Calculated properties

compound  space group  case  method  remark  result  experimental value
SmHf2N3  I4/mmm  -  r2SCAN meta-GGA  -  formation energy -1.7 eV per atom  -
γ-bismuth pyrostannate  -  -  r2SCAN meta-GGA  -  density 8.49 g/cm³; energy above competing phases 21 meV/atom; cohesive energy 4.39 eV/atom  -
Sr₂GaSbO₆  No. 12  (111̄) slab  HSE06, as a correction to r2SCAN+rVV10  from the mean of two faces 2.1 eV apart; about 2.1 eV more on a face of like energy  ionisation energy by HSE06 5.97 eV; electron affinity by HSE06 2.66 eV  -
Sr₂(O₂)F₂  No. 12  -  r2SCAN meta-GGA  -  depth of the self-trapped hole's level 2.75 eV; hole self-trapping energy 1.227 eV  -
InSbSe  No. 11  -  r2SCAN+rVV10  -  net magnetic moment 0.0 μB per atom  -
Sc₅SeS₅  No. 12  -  r2SCAN meta-GGA  -  density 3.57 g/cm³; energy above competing phases 42 meV/atom; cohesive energy 5.53 eV/atom; states at Fermi level 0.37 per eV per atom  -
α-hafnium oxide phosphate  -  -  HSE06 hybrid DFT  -  calculated band gap 6.8 eV  -
InAlO₃  No. 194  -  HSE06 hybrid DFT  -  least vertical distance from the electrons' band to the next, near its edge, in HSE06, up to 5 eV 1.47 eV  -
BaY2O4  Pnma  -  r2SCAN+rVV10  -  net magnetic moment 0.0 μB per atom  -
Hf₃ZrN  No. 10  -  r2SCAN+rVV10  -  volume 18 Å³ per atom  -
LaMgPd  No. 189  hydrogen interstitial (Hᵢ)  r2SCAN meta-GGA  in a cell of 18 atoms  binding energy of one added H atom 0.40 eV; volume that one added H atom takes up 0.9 Å³  -
3R-NbS2  R3m  -  r2SCAN+rVV10  -  volume 20 Å³ per atom  -
Sr₂PdSn₆  No. 64  (111) slab  r2SCAN meta-GGA  -  surface energy 0.7 J/m²  -
TiSiO4  F-43m  -  DD-r2SCANH  -  calculated band gap 8.7 eV  -
Ba₂Sn₃S₈  No. 12  -  r2SCAN meta-GGA  -  calculated band gap 1.4 eV  -
CdIn₁₆Ge₇Te₃₂  No. 82  -  HSEsol  -  net magnetic moment 0.0 μB per atom  -
α-BaZn₂As₂  No. 62  -  HSE06 hybrid DFT  -  calculated band gap 0.8 eV  BaZn2As2 (tetragonal ThCr2Si2-type (beta), I4/mmm): band gap = 0.23 eV (ceramic, four-probe dc conductivity)
RbAg₄Sb₂  No. 166  (0001) slab  r2SCAN meta-GGA  -  work function 1.4 eV  -
NaMnCrF₆  No. 150  -  r2SCAN+U, with faces that a learned potential relaxed and DFT didn't  -  formation energy of a 5 nm particle, from slabs that a learned potential relaxed and DFT didn't -2.977 eV per atom  -
Ni₂HfSi  No. 194  (0001) slab  RPBE  -  adsorption energy of H by RPBE -0.98 eV  -
skutterudite rhodium triarsenide  -  -  r2SCAN+rVV10  -  bulk modulus 133 GPa  bulk modulus = 130 GPa (skutterudite)
NiFeGaO₄  No. 91  -  r2SCAN meta-GGA  -  calculated band gap 1.2 eV  -
CaTi63  Fmm2  -  GGA-PBEsol  -  formation energy 0.0 eV per atom  -
Nb₄PTe₄  No. 55  -  r2SCAN meta-GGA  -  net magnetic moment 0.0 μB per atom  -